{"formula": "ilmenite-type lithium metaarsenate", "xc": "HSE06", "theoretical least direct gap [eV]": 6.07}
{"formula": "Mg8Hg4Ti8O11", "sg": "P-3m1", "xc": "r2SCAN", "remark": "the magnetic order is undecided", "largest atomic moment [μB]": 0.62, "magnetisation [T]": 0.05, "size of the spin polarisation at Fermi level [%]": 19, "lead of parallel spins over the best other order [meV per magnetic atom]": 0.0}
{"formula": "trigonal Ca4Nb2O9", "sg": "P-3c1", "xc": "a hybrid's calculation of manganese's light (HSE06 ΔSCF on r²SCAN+U's structure, scaled to measurement)", "energy of Mn²⁺'s emission [eV]": 1.94}
{"formula": "Zr4Mn3Fe3Co2", "sg": "Amm2", "case": "(111) surface", "xc": "r2SCAN", "surface energy [J/m2]": 2.3}
{"formula": "rhombohedral Y2CTe", "sg": "R-3m", "xc": "HSE06", "theoretical band gap [eV]": 0.0}
{"formula": "Pd4Sn", "sg": "I4/m", "case": "(001) surface", "xc": "r2SCAN", "surface energy [J/m2]": 1.5}
{"formula": "trigonal Pd2CuAl3", "sg": "P-3m1", "xc": "r2SCAN", "magnetic moment [μB/atom]": 0.0}
{"formula": "triclinic Mn2TiO5", "sg": "P-1", "xc": "HSE06", "magnetic moment [μB/atom]": 0.0}
{"formula": "(001)-oriented tetragonal Ti6V4Fe3Ir3Bi2 surface", "sg": "I-4m2", "xc": "r2SCAN", "remark": "on (001), next to V", "barrier to splitting gaseous H2 in r2SCAN [eV]": 0.97, "barrier to splitting adsorbed H2 in r2SCAN [eV]": 1.21, "transition-state energy for splitting H2 in r2SCAN [eV]": 0.97}
{"formula": "MgBeSi2N4", "sg": "I-4", "case": "(100) surface", "xc": "r2SCAN", "surface energy [J/m2]": 2.8}
{"formula": "trigonal Zr16N17", "sg": "P-3m1", "xc": "r2SCAN", "lowest plasma frequency of any direction [eV]": 0.68, "highest plasma frequency of any direction [eV]": 5.62, "plasma frequency along a [eV]": 5.62, "plasma frequency along b [eV]": 5.62, "plasma frequency along c [eV]": 0.68, "root-mean-square Fermi velocity [10⁵ m/s]": 6.00}
{"formula": "orthorhombic Fe2MnGe", "sg": "Cmcm", "case": "H_i", "xc": "r2SCAN", "change of the cell's net moment with one H atom added [μB]": -1.02, "net moment lost on adding one H atom [μB]": 1.02}